Simulation summary

GGA-PBEsol gives rhombohedral AgBiSe2 (R-3m) a lattice constant a of 4.133 Å, a lattice constant c of 19.28 Å, a density of 8.294 g/cm³, a mean distance to the nearest neighbour of 2.843 Å, a shortest distance from Se to its first shell of neighbours of 2.807 Å and a longest distance from Se to its first shell of neighbours of 2.950 Å. Measurements on it find a = 4.165, c = 19.793 Å (diffraction). Measurements on AgBiSe2 (room-temperature phase, hexagonal, P-3m1) find a density of 7.94 g/cm³ (298 K, X-ray).
GGA-PBE predicts that Nb2CoInS2 (Pm) (+1.5% biaxial strain in the (001) plane) has a lattice constant a of 5.331 Å, a lattice constant b of 3.338 Å, a lattice constant c of 6.092 Å, a density of 6.929 g/cm³, a mean distance to the nearest neighbour of 2.359 Å and a shortest distance from In to its first shell of neighbours of 2.579 Å.